DFT results

1. La3CuO2S3 [#62]: GGA-PBEsol a-axis lattice constant 13.887 angstrom, cell parameter along the b axis 3.892 angstrom, unit-cell parameter c 12.376 angstrom [experiment: a = 14.032, b = 3.934, c = 12.521 Å (diffraction, on the paper's own axes)]
2. 1T-PtS2 [P-3m1]: r²SCAN heat of formation -0.43 eV per atom [experiment: formation enthalpy -108.8 kJ/mol, or -0.3759 eV/atom]
3. rocksalt strontium oxide: PBE+D3 (remark: without LO-TO splitting) maximum zone-center phonon frequency (no LO-TO splitting) 205 cm⁻¹ [experiment: highest zone-centre phonon 227 cm⁻¹ (infrared dielectric response)]
4. Ag2Nb(S2)(P2S6) [#62]: r²SCAN volume 21.6 Å^3/atom [experiment: volume 20.92 Å³/atom (diffraction)]
5. cubic hafnium(IV) nitride: GGA-PBE volume 10.9 Å^3/atom [experiment: volume 10.75 Å³/atom (diffraction)]
6. SrAuSi3 [#107]: PBE0 a-axis lattice constant 4.397 angstrom, unit-cell parameter c 9.999 angstrom [experiment: a = 4.409, c = 9.947 Å]
7. chalcopyrite CuInSe2 [I-42d]: GGA-PBE isotropic modulus of rigidity 21.6 GPa, isotropic Young's modulus 57.2 GPa, ν_iso 0.321, stiffness matrix element C11 70.4 GPa, stiffness matrix element C12 44.7 GPa, stiffness matrix element C13 44.8 GPa [experiment: shear modulus 21.81 GPa (polycrystal, 295 K, from pulse-echo speeds of sound), Young's modulus 58.94 GPa (polycrystal, 295 K, from pulse-echo speeds of sound), Poisson's ratio 0.35 (polycrystal, 295 K, from pulse-echo speeds of sound)]
8. B2 IrAl [Pm-3m]: rVV10 heat of formation -0.90 eV per atom [experiment: formation enthalpy -185 kJ/mol (give or take 0.018, by direct synthesis calorimetry)]
9. fayalite (iron orthosilicate): HSE06+D3 (remark: D3 may have made this false) a-axis lattice constant 10.365 angstrom, cell parameter along the b axis 6.044 angstrom, unit-cell parameter c 4.795 angstrom [experiment: a = 10.39, b = 6.055, c = 4.798 Å (296 K, diffraction, on the paper's own axes)]
10. green phase BaTm2CuO5: PBE+D3 a-axis lattice constant 12.019 angstrom, cell parameter along the b axis 5.601 angstrom, unit-cell parameter c 7.060 angstrom [experiment: a = 12.095, b = 5.6, c = 7.06 Å (diffraction, on the paper's own axes)]
11. filled skutterudite PrFe4P12: PBE+U stiffness matrix element C33 292 GPa, stiffness matrix element C44 122 GPa, stiffness matrix element C66 117 GPa
12. alpha-tin: SCAN volume 35.0 Å^3/atom [experiment: volume 34.19 Å³/atom (diffraction)]
13. Zr2InC MAX phase [P63/mmc]: r²SCAN energy required to separate the solid into free neutral atoms 6.17 eV per atom
14. C15 TaV2 [#227]: AM05 spin magnetic moment μ_S on the tantalum atom 0.00 Bohr magnetons, spin magnetic moment μ_S on the vanadium atom 0.00 Bohr magnetons
15. γ-Ni31Si12: B3LYP volume 11.1 Å^3/atom [experiment: volume 11.01 Å³/atom (diffraction)]
16. Li2CdGeS4 [Pmn21]: LAK heat of formation -1.06 eV per atom
17. sodium metasilicate [#36]: HSE heat of formation -2.43 eV per atom [experiment: formation enthalpy -1528 kJ/mol (298.16 K, crystalline)]
18. Gd3Ga5O12 garnet: r²SCAN+D3 stiffness matrix element C33 290 GPa, stiffness matrix element C44 89.5 GPa, stiffness matrix element C66 89.5 GPa [experiment: C44 90.4 GPa (garnet, single crystal, 293 K)]
19. Be [P63/mmc]: rev-vdW-DF2 (remark: without LO-TO splitting) maximum zone-center phonon frequency (no LO-TO splitting) 694 cm⁻¹
20. rocksalt silver fluoride: HSE06+D3 TO phonon frequency at Γ 184 cm⁻¹ [experiment: zone-centre TO phonon 176 cm⁻¹ (low temperature)]
21. grossular (Ca3Al2Si3O12): AM05 longitudinal sound speed 9.02 km/s, speed of sound (shear) 5.29 km/s, Debye characteristic temperature 799 K [experiment: longitudinal speed of sound 9.31 km/s (grossular, 298 K, Voigt-Reuss-Hill average), transverse speed of sound 5.498 km/s (295 K, Voigt-Reuss-Hill average of measured elastic constants), Debye temperature 819 K (298 K, from elastic constants)]
22. NaAsS2 [#14]: OFR2 theoretical E_g^dir 1.41 eV [experiment: band gap 2.23 eV]
23. seligmannite PbCuAsS3: r²SCAN0 a-axis lattice constant 7.590 angstrom, cell parameter along the b axis 8.166 angstrom, unit-cell parameter c 8.984 angstrom [experiment: a = 7.636, b = 8.081, c = 8.747 Å (diffraction, on the paper's own axes)]
24. anglesite (lead sulfate): AM05 a-axis lattice constant 8.492 angstrom, cell parameter along the b axis 5.457 angstrom, unit-cell parameter c 7.058 angstrom [experiment: a = 8.48 Å (synchrotron powder XRD, on the paper's own axes)]